DFT results

ThYLa2N4 (space group P2/m) by r²SCAN -> volume 17 Å³/atom
InMn3B (space group Pm-3m) by r²SCAN -> volume 14 Å³/atom
Fe23CoSbS47 (space group Pm) by r²SCAN -> volume 14 Å³/atom
AlCuF6 (space group C2/m) by r2SCAN+rVV10 -> volume 11 Å³/atom
ReMo6Nb11O48 (space group P1) by HSE -> volume 14 Å³/atom
TcGe2 (space group C2/m) by r²SCAN -> volume 16 Å³/atom
PdMg2O4 (space group P4122) by r²SCAN -> volume 11 Å³/atom
PdCs2Si5Se4S8 (space group I4/mcm) by r²SCAN -> volume 33 Å³/atom
Nb3Ag2O7F3 (space group Cc) by r2SCAN+rVV10 -> volume 14 Å³/atom
GeI2 (space group Fddd) by r2SCAN+rVV10 -> volume 36 Å³/atom [expt.: GeI2 (P-6m2): volume = 32.94 Å³/atom (diffraction)]
TaVSiO7 (space group P213) by r²SCAN -> volume 16 Å³/atom
vanadium antimonate (space group C2/c) by r2SCAN+D4 -> volume 13 Å³/atom
B2AsP (space group P-4m2) by r²SCAN -> volume 13 Å³/atom
SiAs2O5 (space group Cmc21) by r²SCAN -> volume 16 Å³/atom
GeMo2O6 (space group P42/mnm) by r²SCAN -> volume 10 Å³/atom
ScNaTe (space group I4/mmm) by GGA-PBEsol -> volume 26 Å³/atom